Simulation summary

## copper metaborate (space group I-4), double counting: following, bands: r2scan, kelvin: 600
r2SCAN+DMFT at 600 K with no U on the anions, paramagnetic results
band gap of the paramagnetic state from DMFT: 2.4 eV
maximum persistent local magnetic moment along one axis in the paramagnetic state (DMFT): 0.80 μB
maximum instantaneous local moment along a single axis (DMFT): 0.91 μB
lab value: CuB2O4 (tetragonal, I-42d): band gap 4.0 eV (single crystal, optical absorption)

## Li3Fe2IrAs3 (lithium iron iridium arsenide) (space group Pmmn), double counting: fixed, bands: r2scan, kelvin: 600
r2SCAN+DMFT at 600 K with a fixed double counting, paramagnetic results
band gap of the paramagnetic state from DMFT: 0.0 eV
maximum persistent local magnetic moment along one axis in the paramagnetic state (DMFT): 1.03 μB
maximum instantaneous local moment along a single axis (DMFT): 2.05 μB

## Sr7Nb5O18 (strontium niobium oxide) (space group P21/c), double counting: following, bands: pbesol, kelvin: 600
PBEsol+DMFT at 600 K, paramagnetic results
band gap of the paramagnetic state from DMFT: 0.0 eV
DMFT quasiparticle mass enhancement m*/m_b: 1.31
DMFT electronic specific heat coefficient per formula unit: 21.8 mJ/(mol K²)
maximum persistent local magnetic moment along one axis in the paramagnetic state (DMFT): 0.31 μB
maximum instantaneous local moment along a single axis (DMFT): 1.48 μB

## Zr3Co3Ge2As (space group P-62m), double counting: fixed, bands: pbesol, kelvin: 600
PBEsol+DMFT at 600 K with a fixed double counting, paramagnetic results
band gap of the paramagnetic state from DMFT: 0.0 eV
DMFT quasiparticle mass enhancement m*/m_b: 1.69
DMFT electronic specific heat coefficient per formula unit: 46.8 mJ/(mol K²)
maximum persistent local magnetic moment along one axis in the paramagnetic state (DMFT): 0.51 μB
maximum instantaneous local moment along a single axis (DMFT): 1.50 μB

## ThFe4Ni8 intermetallic (space group I4/mmm), double counting: fixed, kelvin: 600
r2SCAN+DMFT at 600 K with a fixed double counting, paramagnetic results
band gap of the paramagnetic state from DMFT: 0.0 eV
maximum persistent local magnetic moment along one axis in the paramagnetic state (DMFT): 2.18 μB
maximum instantaneous local moment along a single axis (DMFT): 2.55 μB

## CoRu intermetallic (space group Pmma)
r2SCAN+DMFT at 600 K with a fixed double counting, paramagnetic results
band gap of the paramagnetic state from DMFT: 0.0 eV
DMFT quasiparticle mass enhancement m*/m_b: 1.50
DMFT electronic specific heat coefficient per formula unit: 12.9 mJ/(mol K²)
maximum instantaneous local moment along a single axis (DMFT): 1.55 μB
maximum persistent local magnetic moment along one axis in the paramagnetic state (DMFT): 0.40 μB

## L10 CoPd, double counting: fixed, bands: r2scan, kelvin: 600
r2SCAN+DMFT at 600 K with a fixed double counting, paramagnetic results
band gap of the paramagnetic state from DMFT: 0.0 eV
maximum persistent local magnetic moment along one axis in the paramagnetic state (DMFT): 1.60 μB
lab value: Pd0.5Co0.5 (alloy): band gap 0 eV (metallic, no gap)

## MnTaN (space group P4/nmm), double counting: following, bands: r2scan, kelvin: 600
r2SCAN+DMFT at 600 K, paramagnetic results
band gap of the paramagnetic state from DMFT: 0.0 eV
DMFT local moment m_loc on long timescales: 0.90 μB
DMFT instantaneous local magnetic moment: 2.01 μB

## Co2VSi (cobalt vanadium silicide) (space group P63/mmc), double counting: fixed, bands: r2scan, kelvin: 600
r2SCAN+DMFT at 600 K with a fixed double counting, paramagnetic results
band gap of the paramagnetic state from DMFT: 0.0 eV
DMFT quasiparticle mass enhancement m*/m_b: 1.29
DMFT electronic specific heat coefficient per formula unit: 9.2 mJ/(mol K²)
maximum persistent local magnetic moment along one axis in the paramagnetic state (DMFT): 0.13 μB
maximum instantaneous local moment along a single axis (DMFT): 1.84 μB

## LiCa5CoPd3N2 (space group Pmm2), double counting: fixed, bands: pbesol, kelvin: 600
PBEsol+DMFT at 600 K with a fixed double counting, paramagnetic results
band gap of the paramagnetic state from DMFT: 0.0 eV
DMFT quasiparticle mass enhancement m*/m_b: 3.11
DMFT electronic specific heat coefficient per formula unit: 41.8 mJ/(mol K²)
maximum persistent local magnetic moment along one axis in the paramagnetic state (DMFT): 1.24 μB
maximum instantaneous local moment along a single axis (DMFT): 1.72 μB

## Co13Ga3 (space group Amm2)
PBEsol+DMFT at 600 K with a fixed double counting, paramagnetic results
band gap of the paramagnetic state from DMFT: 0.0 eV
DMFT quasiparticle mass enhancement m*/m_b: 2.22
DMFT electronic specific heat coefficient per formula unit: 213.5 mJ/(mol K²)
maximum instantaneous local moment along a single axis (DMFT): 1.64 μB
maximum persistent local magnetic moment along one axis in the paramagnetic state (DMFT): 0.89 μB

## Li2MgTi3Sb2Te3 (space group R3m)
r2SCAN+DMFT at 600 K with a fixed double counting, paramagnetic results
band gap of the paramagnetic state from DMFT: 0.0 eV
maximum instantaneous local moment along a single axis (DMFT): 1.78 μB
maximum persistent local magnetic moment along one axis in the paramagnetic state (DMFT): 0.94 μB